{"formula": "Zr2SeS", "sg": "Imm2", "xc": "LAK", "near-Fermi-level density of states (DOS, window half-width ≈ 0.2 eV) [states/eV per atom]": 0.072}
{"formula": "TaTiRu2Co2", "sg": "Imm2", "case": "-4.5% (010) biaxial strain", "xc": "TPSS", "near-Fermi-level density of states (DOS, window half-width ≈ 0.2 eV) [states/eV per atom]": 1.213}
{"formula": "BaZn2", "sg": "Imma", "case": "-3% (001) biaxial strain", "xc": "DFT-LDA", "near-Fermi-level density of states (DOS, window half-width ≈ 0.2 eV) [states/eV per atom]": 0.648}
{"formula": "MgCd", "sg": "P3m1", "case": "+4.5% (0001) biaxial strain", "xc": "PBE+D3", "remark": "doubtful: the k-mesh, or the interpolation on it, may be too coarse", "near-Fermi-level density of states (DOS, window half-width ≈ 0.2 eV) [states/eV per atom]": 0.410}
{"formula": "SnReSe2Te2", "sg": "Pm", "case": "at 3 GPa", "xc": "rev-vdW-DF2", "near-Fermi-level density of states (DOS, window half-width ≈ 0.2 eV) [states/eV per atom]": 0.443}
{"formula": "fcc Ni", "xc": "r2SCAN meta-GGA", "near-Fermi-level density of states (DOS, window half-width ≈ 0.2 eV) [states/eV per atom]": 1.273, "Fermi velocity averaged over the Fermi surface [10⁵ m/s]": 3.437, "near-E_F spin polarization [%]": -77.55, "maximum local spin moment [μ_B]": 0.738, "measured": "ordered moment = 0.6 μB (for Ni, reduced to saturation at 0 K)"}
{"formula": "Rb2WBr6", "sg": "Fm-3m", "xc": "r2SCAN meta-GGA", "near-Fermi-level density of states (DOS, window half-width ≈ 0.2 eV) [states/eV per atom]": 1.189, "modulus of rigidity (Hill average) [GPa]": 7.59, "E_Hill [GPa]": 19.53, "C11 [GPa]": 21.80, "C12 [GPa]": 11.98, "C44 [GPa]": 10.17}
{"formula": "cubic ZrN", "xc": "DFT-LDA", "near-Fermi-level density of states (DOS, window half-width ≈ 0.2 eV) [states/eV per atom]": 0.318, "Fermi velocity averaged over the Fermi surface [10⁵ m/s]": 10.57}
{"formula": "Cd2NbC2", "sg": "Imm2", "xc": "DFT (PBE)", "near-Fermi-level density of states (DOS, window half-width ≈ 0.2 eV) [states/eV per atom]": 0.492}
{"formula": "CoIr2RuSi4", "sg": "Pm", "case": "at p = 6 GPa", "xc": "DFT (PBEsol)", "near-Fermi-level density of states (DOS, window half-width ≈ 0.2 eV) [states/eV per atom]": 0.282, "near-E_F spin polarization [%]": -28.81, "maximum local spin moment [μ_B]": 0.275}
{"formula": "VMoN2", "sg": "P-6m2", "case": "+2% biaxial strain in the (0001) plane, other dimensions held", "xc": "DFT (PBE)", "near-Fermi-level density of states (DOS, window half-width ≈ 0.2 eV) [states/eV per atom]": 0.597, "energy relative to the unstrained structure [meV atom⁻¹]": 16.38, "mean in-plane normal stress in the tension-positive convention [GPa]": 13.68}
{"formula": "CuSb2GaTe5", "sg": "P3m1", "case": "+2.4% (0001) biaxial strain", "xc": "PBE+D3(BJ)", "near-Fermi-level density of states (DOS, window half-width ≈ 0.2 eV) [states/eV per atom]": 0.321, "mean in-plane normal stress in the tension-positive convention [GPa]": 1.650}
{"formula": "GaIn", "sg": "R-3m", "xc": "MS2", "near-Fermi-level density of states (DOS, window half-width ≈ 0.2 eV) [states/eV per atom]": 0.354, "Fermi velocity averaged over the Fermi surface [10⁵ m/s]": 14.36}
{"formula": "MgAgZn2", "sg": "Fm-3m", "xc": "PW91", "near-Fermi-level density of states (DOS, window half-width ≈ 0.2 eV) [states/eV per atom]": 0.242, "Fermi velocity averaged over the Fermi surface [10⁵ m/s]": 12.68}
{"formula": "shandite-type Ni3Sn2S2", "sg": "R-3m", "xc": "DFT (PBEsol)", "near-Fermi-level density of states (DOS, window half-width ≈ 0.2 eV) [states/eV per atom]": 0.504}
{"formula": "PtCoO2", "sg": "R-3m", "case": "+1.5% biaxial strain in the (11-20) plane, other dimensions held", "xc": "revPBE", "near-Fermi-level density of states (DOS, window half-width ≈ 0.2 eV) [states/eV per atom]": 0.201, "Fermi velocity averaged over the Fermi surface [10⁵ m/s]": 5.493}
{"formula": "Pb4GeSn3", "sg": "P2", "case": "+2% uniaxial strain parallel to [001]", "xc": "PBEsol+SOC", "near-Fermi-level density of states (DOS, window half-width ≈ 0.2 eV) [states/eV per atom]": 0.148}
{"formula": "Ti2NbN3", "sg": "P-3m1", "xc": "DFT-LDA", "near-Fermi-level density of states (DOS, window half-width ≈ 0.2 eV) [states/eV per atom]": 0.472}
{"formula": "CoPdGeSi", "sg": "Pmn21", "case": "using the CoNiGeSi cell parameters", "xc": "r2SCAN meta-GGA", "near-Fermi-level density of states (DOS, window half-width ≈ 0.2 eV) [states/eV per atom]": 0.248}
{"formula": "InYB2N4", "sg": "Pmm2", "xc": "DFT (PBE)", "near-Fermi-level density of states (DOS, window half-width ≈ 0.2 eV) [states/eV per atom]": 0.046}
{"formula": "VWN2", "sg": "Pmm2", "case": "at p = 2.5 GPa", "xc": "DFT (PBEsol)", "near-Fermi-level density of states (DOS, window half-width ≈ 0.2 eV) [states/eV per atom]": 0.467, "Fermi velocity averaged over the Fermi surface [10⁵ m/s]": 4.061}
{"formula": "Ni3Pd", "sg": "P-6m2", "xc": "SCAN", "near-Fermi-level density of states (DOS, window half-width ≈ 0.2 eV) [states/eV per atom]": 1.488, "Fermi velocity averaged over the Fermi surface [10⁵ m/s]": 2.412, "near-E_F spin polarization [%]": -78.66, "maximum local spin moment [μ_B]": 0.873}
{"formula": "HfNbSe4", "sg": "P2/m", "xc": "r²SCAN+rVV10", "near-Fermi-level density of states (DOS, window half-width ≈ 0.2 eV) [states/eV per atom]": 0.407}
{"formula": "NbMoS4", "case": "2D slab", "xc": "LDA (VWN)", "near-Fermi-level density of states (DOS, window half-width ≈ 0.2 eV) [states/eV per atom]": 0.498}
{"formula": "Hf2CN", "sg": "R-3m", "case": "+1.5% uniaxial strain parallel to [0001]", "xc": "revPBE", "near-Fermi-level density of states (DOS, window half-width ≈ 0.2 eV) [states/eV per atom]": 0.226}
{"formula": "TiLuAl2O6", "sg": "P4/mmm", "xc": "DFT (PBE)", "near-Fermi-level density of states (DOS, window half-width ≈ 0.2 eV) [states/eV per atom]": 0.308, "near-E_F spin polarization [%]": 100, "maximum local spin moment [μ_B]": 0.985}
{"formula": "PbZnTe2", "sg": "R-3m", "case": "at p = 3 GPa", "xc": "r2SCAN meta-GGA", "near-Fermi-level density of states (DOS, window half-width ≈ 0.2 eV) [states/eV per atom]": 0.134}
{"formula": "NiPt", "sg": "R-3m", "xc": "r2SCAN meta-GGA", "near-Fermi-level density of states (DOS, window half-width ≈ 0.2 eV) [states/eV per atom]": 0.643, "Fermi velocity averaged over the Fermi surface [10⁵ m/s]": 5.467, "near-E_F spin polarization [%]": -46.35, "maximum local spin moment [μ_B]": 0.931, "measured": "Ni0.5Pt0.5 (alloy, Fm-3m): ordered moment = 0.28 μB (for Ni, magnetic diffuse neutron scattering)"}
{"formula": "LuPtSn", "sg": "P-62m", "case": "using the LaPtSn cell parameters", "xc": "rSCAN", "near-Fermi-level density of states (DOS, window half-width ≈ 0.2 eV) [states/eV per atom]": 0.372}
{"formula": "SiGe2C", "sg": "P-4m2", "case": "+0.5% uniaxial strain along [100]", "xc": "DFT (PBEsol)", "near-Fermi-level density of states (DOS, window half-width ≈ 0.2 eV) [states/eV per atom]": 0.071, "energy relative to the unstrained structure [meV atom⁻¹]": 0.195, "tension-positive uniaxial stress [GPa]": 0.878}
{"formula": "NbWTe3S", "case": "2D slab, using the NbWSe3S cell parameters", "xc": "DFT (PBE)", "near-Fermi-level density of states (DOS, window half-width ≈ 0.2 eV) [states/eV per atom]": 0.967}
{"formula": "Pb3Si5", "sg": "C222", "case": "using the Pb3Ge5 cell parameters", "xc": "r2SCAN meta-GGA", "near-Fermi-level density of states (DOS, window half-width ≈ 0.2 eV) [states/eV per atom]": 0.469}